DFT results

When CsIO3 in R3m is calculated with DFT-LDA (remark: without LO-TO splitting), the maximum zone-center phonon frequency (no LO-TO splitting) is 644 cm^-1. When Al2B3P4Sb in R3m is calculated with DFT-LDA (remark: without LO-TO splitting), the maximum zone-center phonon frequency (no LO-TO splitting) is 768 cm^-1. We ran PET-OMat-S (machine-learned potential) on AsMo3P2 in P-6m2 (remark: without LO-TO splitting) and found that its maximum zone-center phonon frequency (no LO-TO splitting) is 430 cm^-1. We ran HSE06 hybrid DFT on famatinite As4Ga3In (under 1.5 GPa pressure) (remark: without LO-TO splitting) and found that its maximum zone-center phonon frequency (no LO-TO splitting) is 276 cm^-1. When Sr2YAuO6 in Fm-3m is calculated with DFT (PBEsol) (remark: without LO-TO splitting), the maximum zone-center phonon frequency (no LO-TO splitting) is 783 cm^-1. Experiment gives O4ScV (I41/amd) a highest zone-centre phonon of 914.2 cm⁻¹ (powder, Raman). When zircon-type O4ScV is calculated with r2SCAN+D3(BJ)-ATM (remark: without LO-TO splitting), the maximum zone-center phonon frequency (no LO-TO splitting) is 944 cm^-1. When Ge2LaRu2 in I4/mmm is calculated with PET-OMAD-S (machine-learned potential) (remark: without LO-TO splitting), the maximum zone-center phonon frequency (no LO-TO splitting) is 276 cm^-1. When Ag2Cl6Zr in R-3 is calculated with DFT-LDA (remark: without LO-TO splitting), the maximum zone-center phonon frequency (no LO-TO splitting) is 331 cm^-1. When HfPd2Si4V in P4/mmm is calculated with r2SCAN meta-GGA (remark: without LO-TO splitting), the maximum zone-center phonon frequency (no LO-TO splitting) is 351 cm^-1. When Ni3Sn in I4/mmm is calculated with PET-MAD-S 1.6 (machine-learned potential) (remark: without LO-TO splitting), the maximum zone-center phonon frequency (no LO-TO splitting) is 258 cm^-1. We ran MACE-MPA-0 (machine-learned potential) on AuB4 in R-3m (remark: without LO-TO splitting) and found that its maximum zone-center phonon frequency (no LO-TO splitting) is 677 cm^-1. When BAlPSb in R3m is calculated with DFT (PBEsol) (remark: without LO-TO splitting), the maximum zone-center phonon frequency (no LO-TO splitting) is 674 cm^-1.